Computed values

Compound, Symmetry, System, expt., Method, Remark, Result
CaAu₂Se₄, "I4₁/a, no. 88", at 1 GPa, -, hybrid DFT (HSE06), -, computed band gap Eg 0.8 eV
In₃AsSb₂, "P-3m1, no. 164", "uniaxial [0001] strain of +1.6%, laterally clamped", -, DFT (PBEsol), -, electronic DOS in a window of about ±0.4 eV centered on the Fermi energy 0.533 states/eV per atom
Rb₃BiAs₆Se₁₂, "P-3, no. 147", -, -, DFT (r2SCAN), -, formation energy -0.5 eV per atom
Nb₂VW, "P4/mmm, no. 123", -, -, DFT (PBEsol), -, theoretical density 10.96 g/cc; average nearest-neighbour interatomic distance 2.739 Å; unit-cell parameter a 3.175 Å; lattice constant c 6.322 Å; average nearest-neighbor distance at the 8-coordinate W site 2.758 Å
Zn₃PbTe₄, "P-43m, no. 215", fixed Cd₃PbTe₄ cell, -, MACE-MPA-0 (machine-learned potential), -, bulk modulus B0 21 GPa
SmNiO3, Pm-3m, -, -, DFT (PBEsol), -, electronic DOS in a window of about ±0.2 eV centered on the Fermi energy 1.386 states/eV per atom; degree of spin polarisation around EF 87.04 %; largest atomic spin magnetic moment 5.100 Bohr magnetons
VWO₅, "Cm, no. 8", -, -, PBEsol+DMFT, -, largest lasting magnetic moment of any d shell in the paramagnetic regime 0.933 Bohr magnetons; largest instantaneous d-shell magnetic moment 1.613 Bohr magnetons
SrPt₄Bi₆, "C2/c, no. 15", -, -, MACE-MPA-0 (machine-learned potential), without LO-TO splitting, top zone-centre optical mode 148 cm⁻¹
Ga₄TaNb₃O₁₆, "C2, no. 5", -2.4% strain applied along the [001] axis, -, evGW0@r2SCAN, -, computed band gap Eg 5.2 eV
BeZnSn2As4, I-42m, -, -, HLE17, -, mh* (harmonic average over directions) 0.101 mₑ; median ħω of optical transitions 3.443 eV
Cu₄Sb₄Se₃STe₄, "Pm, no. 6", -2% biaxial strain parallel to (001), -, r2SCAN+D3(BJ), -, computed band gap Eg 0.6 eV
InGa₃PSb₃, "Amm2, no. 38", -1.5% biaxial strain parallel to (100), -, hybrid DFT (HSE06), -, computed lowest direct band-gap energy E_dir 0.621 eV; median ħω of optical transitions 3.993 eV
TaTi2W3Al2, C2, -, -, optB88-vdW, -, electronic DOS in a window of about ±0.2 eV centered on the Fermi energy 1.157 states/eV per atom
Mg2ZnS2Se, I4mm, -, -, OFR2, -, average electron effective mass 0.43 mₑ
CoCu₃Al, "I4mm, no. 107", -, -, SevenNet-l3i5 (machine-learned potential), doubtful: it relaxed to a cell whose proportions differ from the given one's by over 8%, V/N 12 A^3/atom
Sr₂CN₂H₂, "P-3m1, no. 164", -, -, DFT (PBEsol), -, mh* (harmonic average over directions) 1.322 mₑ; Hill-averaged shear modulus GH 15.50 GPa; VRH-averaged elastic modulus E 42.16 GPa; C11 78.89 GPa; C12 29.09 GPa
Ti₃S₄Te₂, "P-3m1, no. 164", -2.25% biaxial strain parallel to (0001), -, rev-vdW-DF2, -, electronic DOS in a window of about ±0.2 eV centered on the Fermi energy 0.432 states/eV per atom; energy relative to the unstrained structure 10.75 meV atom⁻¹; mean in-plane stress (negative in compression) -3.390 GPa
PbGe₂Cl₆, "C2/m, no. 12", -3% strain applied along the [100] axis, -, optB88-vdW, -, average electron effective mass 0.50 mₑ
Ir₃Si₂, "P-3m1, no. 164", -2% biaxial strain parallel to (0001), -, DFT (r2SCAN), -, V/N 14 A^3/atom
BaScTi₂O₆, "P4/mmm, no. 123", -, -, TASK, -, electronic DOS in a window of about ±0.2 eV centered on the Fermi energy 0.352 states/eV per atom; degree of spin polarisation around EF 60.71 %; largest atomic spin magnetic moment 0.345 Bohr magnetons
HfZr₂CrN₄, "C2, no. 5", fixed HfZr₂TiN₄ cell, -, DFT (PBEsol), -, magnetization M 0.3 μB per atom
CaAgF4, I4/mcm, -, -, DFT (r2SCAN), -, V/N 14 A^3/atom
Al₂Se₃ (aluminum selenide), "I4₁md, no. 109", -, Al2Se3 (Cc): volume = 24.63 Å³/atom (diffraction), hybrid DFT (HSE06), -, V/N 28 A^3/atom
TaNbAs₂, "Imm2, no. 44", -2.4% biaxial strain parallel to (001), -, PET-OMat-S (machine-learned potential), without LO-TO splitting, top zone-centre optical mode 285 cm⁻¹
S (sulfur), "Pnnm, no. 58", +2.4% biaxial strain parallel to (010), -, HSE12, -, computed lowest direct band-gap energy E_dir 3.738 eV
PbCdTe₂, "P3m1, no. 156", -, -, PET-MAD-S 1.6 (machine-learned potential), -, lowest Γ-point phonon frequency excluding acoustic modes (imaginary reported as negative) 15.27 cm⁻¹
C₁₄H₂₄N₂NiO₁₅P₄, "C2/c, no. 15", -, -, DFT (LDA), -, largest atomic spin magnetic moment 1.530 Bohr magnetons
Ta₄V₅, "P-3m1, no. 164", fixed Ta₄Nb₅ cell, -, HSE12s, -, computed band gap Eg 0.0 eV
ScGe₃O₆H₃, "R3m, no. 160", at 6 GPa, -, DFT (r2SCAN), -, average electron effective mass 0.70 mₑ
AlAu₇, "P2/m, no. 10", -, -, DFT (r2SCAN), -, average nearest-neighbor distance at the 12-coordinate Au site 2.902 Å
In₅Ga₂Sb₇, "R3m, no. 160", -, -, SG4, -, Hill-averaged shear modulus GH 20.58 GPa; VRH-averaged elastic modulus E 53.53 GPa; C11 75.14 GPa; C12 31.71 GPa; C13 27.18 GPa; C33 80.66 GPa
LaCuAl, "P-6m2, no. 187", fixed LaPdAl cell, -, rev-vdW-DF2, -, electronic DOS in a window of about ±0.2 eV centered on the Fermi energy 1.200 states/eV per atom; Fermi-surface average of vF 2.734 10⁵ m/s